Calculated properties

Calculations on NiPtF6 (space group R-3) with r2SCAN yield a formation energy of -1.8 eV/atom.

Calculations on KBBr4 (space group P4/nbm) with r2SCAN yield a formation energy of -1.0 eV/atom.

With HSE06+D3, we obtain for monoclinic TiS2Cl2 (space group C2/m, No. 12) a formation energy of -1.3 eV/atom.

Calculations on rhombohedral ordered Cs0.5Li0.5YO2 (space group R3m, No. 160) with r2SCAN yield a formation energy of -3.0 eV/atom.

Calculations on monoclinic La2GdAcO6 (space group Pm, No. 6) with r2SCAN yield a formation energy of -3.6 eV/atom.

With r2SCAN, we obtain for orthorhombic Ba5Nb2O10 (space group C2221, No. 20) a formation energy of -3.1 eV/atom.

With PBE, we obtain for tetragonal La2Tl (space group I4/mmm, No. 139) a formation energy of -0.3 eV/atom.

Calculations on LaNiSi (space group Pnma) (no spin) with r2SCAN yield a formation energy of -0.7 eV/atom.

As measured, ThC (Fm-3m) has a formation enthalpy of -123.8 kJ/mol (298 K, standard enthalpy of formation). Calculations on rock-salt ThC (space group Fm-3m, No. 225) with PBE yield a formation energy of -0.3 eV/atom.

With r2SCAN+rVV10, we obtain for tetragonal Ru2TiSb (space group I4/mmm, No. 139) a formation energy of -0.5 eV/atom.

With r2SCAN+rVV10, we obtain for orthorhombic Au3In2Bi (space group Cmcm, No. 63) a formation energy of -0.2 eV/atom.

With r2SCAN, we obtain for tetragonal Li2PbZrF8 (space group I-4, No. 82) a formation energy of -3.4 eV/atom.

Experiment gives LiI(H2O)1 (phase not stated) a formation enthalpy of -1.2237 eV/atom (298 K). With r2SCAN, we obtain for LiI·H2O (space group Cmcm) a formation energy of -1.2 eV/atom.

With r2SCAN, we obtain for orthorhombic SnIBr (space group Pnma, No. 62) a formation energy of -0.7 eV/atom.

Calculations on Th4Rh4PbSn (space group Pmmm) with r2SCAN yield a formation energy of -0.9 eV/atom.

With r2SCAN, we obtain for tetragonal Mn7Al10Bi2 (space group P4/nmm, No. 129) a formation energy of -0.2 eV/atom.